Computed values

beta-manganese sulfide [#216] was studied in HSE06, where its local spin moment on Mn equals 4.30 μB. As measured, MnS (F-43m) has an ordered moment of 5 μB (β, zinc blende, for Mn).

hexagonal Sc3In [P63/mmc] was studied in vdW-DF3-opt2, where its V/N equals 23 Å3/atom. In the lab, Sc3In (P63/mmc) shows a volume of 23.13 Å³/atom (diffraction).

Be3Al2Si6O18 (beryllium aluminum silicate) [#192] was studied in AM05, where its G_iso equals 72.8 GPa, its isotropic Young's modulus equals 192 GPa, its isotropic Poisson's ratio equals 0.317, its elastic tensor component C11 equals 291 GPa, its elastic tensor component C12 equals 125 GPa and its elastic tensor component C13 equals 117 GPa. Experimentally, it has a shear modulus of 79.15 GPa (beryl, single crystal, 298 K, sample of density 2.698 g/cm3, Hill average from single-crystal elastic constants, ultrasonic pulse), a Poisson's ratio of 0.309 (beryl, single crystal, 298 K, sample of density 2.698 g/cm3, Hill average from single-crystal elastic constants, ultrasonic pulse), a C11 of 280 GPa (beryl, single crystal, adiabatic), a C12 of 128.9 GPa (hexagonal, single crystal, 298 K) and a C13 of 114.5 GPa (beryl, single crystal, 298 K).

BaZnF4 (barium zinc fluoride) [#36] was studied in r2SCAN, where its atomisation energy per atom equals 4.55 eV/atom.

Within PBE, rock-salt cobalt(II) oxide (remark: without LO-TO splitting) is found to have a highest Γ-point phonon frequency of 353 cm-1. As measured, it has a highest zone-centre phonon of 335.7 cm⁻¹ (rocksalt, paramagnetic, single crystal, 295 K, infrared reflectivity).

Within BEEF-vdW, claudetite (As2O3) [P21/c] is found to have a V/N of 19 Å3/atom. In the lab, it shows a volume of 16.56 Å³/atom (diffraction).

Within vdW-DF-cx, YbNaP2S6 [#2] is found to have a length of lattice vector a of 6.825 Å, a length of lattice vector b of 7.068 Å, a c lattice constant of 9.018 Å, a unit cell angle ∠(b, c) of 87.85 degrees, a crystallographic angle β of 87.54 degrees and an interaxial angle gamma of 89.24 degrees.

Cs2HgSn3S8 [P212121] (on the r2SCAN+rVV10 structure) was studied in DD-RSH-CAM with spin-orbit coupling, where its computed energy band gap equals 3.4 eV. In the lab, it shows a band gap of 2.72 eV (orthorhombic).

Within r2SCAN+D3, MgO (magnesium oxide) is found to have a maximum phonon frequency at Γ with the non-analytical term correction of 730 cm-1 and a Γ-point LO phonon wavenumber of 730 cm-1. When it is measured, the zone-centre LO phonon is 717 cm⁻¹ (NaCl type, infrared reflection analysis).

M'-type yttrium tantalate was studied in r2SCANh, where its V/N equals 12 Å3/atom. Experimentally, it has a volume of 12.25 Å³/atom (diffraction).

cubic thallium cadmium sulfate was studied in r2SCAN0, where its computed minimum direct band gap equals 7.14 eV.

Within r2SCAN+rVV10, MnNa2Ge2Se6 [#140] is found to have an E_f of -0.7 eV/atom.

Within rev-vdW-DF2, Cr3Ir [Pm-3n] is found to have a length of lattice vector a of 4.635 Å. In experiments on it, a = 4.681 Å (298 K, powder X-ray diffractometry).

Within rVV10, the La-Pt compound LaPt [#63] is found to have a V/N of 26 Å3/atom.

Within optB88-vdW, CuBa2TeO6 [#12] is found to have a local spin moment on Cu of 0.52 μB.

dimorphite (tetraarsenic trisulfide) [#62] was studied in r2SCANh, where its computed minimum direct band gap equals 2.97 eV.

Within r2SCANh, LiInS2 [Pna21] is found to have a computed minimum direct band gap of 3.39 eV. In the lab, LiInS2 (Pna21) shows a band gap of 3.72 eV (orthorhombic wurtzite-type (beta-NaFeO2 type), single crystal, 80 K, optical absorption edge).

Within RPBE, rutile manganese(II) fluoride is found to have a length of lattice vector a of 5.030 Å and a c lattice constant of 3.362 Å. Experiment gives it a = 4.874, c = 3.31 Å (rutile, 295 K, neutron diffraction).

Within RPBE, cubic boron nitride is found to have a V/N of 6 Å3/atom. In experiments on it, the volume is 5.91 Å³/atom (diffraction).

Within LAK, spinel cadmium chromite [#227] is found to have an E_f of -2.3 eV/atom.

layered perovskite Sr2RuO4 [I4/mmm] was studied in rev-vdW-DF2, where its net spin moment equals 0.0 Bohr magnetons per atom.

Within PBE0, calcite-type zinc carbonate is found to have a G_iso of 55.3 GPa, an isotropic Young's modulus of 145 GPa, an isotropic Poisson's ratio of 0.312, an elastic tensor component C11 of 256 GPa, an elastic tensor component C12 of 115 GPa and an elastic tensor component C13 of 77.2 GPa.

Ga3Ce3Ge2O10S3 [#190] was studied in optB88-vdW, where its V/N equals 16 Å3/atom.

Within HSE06, wurtzite-stannite copper cadmium germanium sulfide is found to have a V/N of 20 Å3/atom. Measurements on Cu2CdGeS4 (Pmn21) find a volume of 19.85 Å³/atom (diffraction).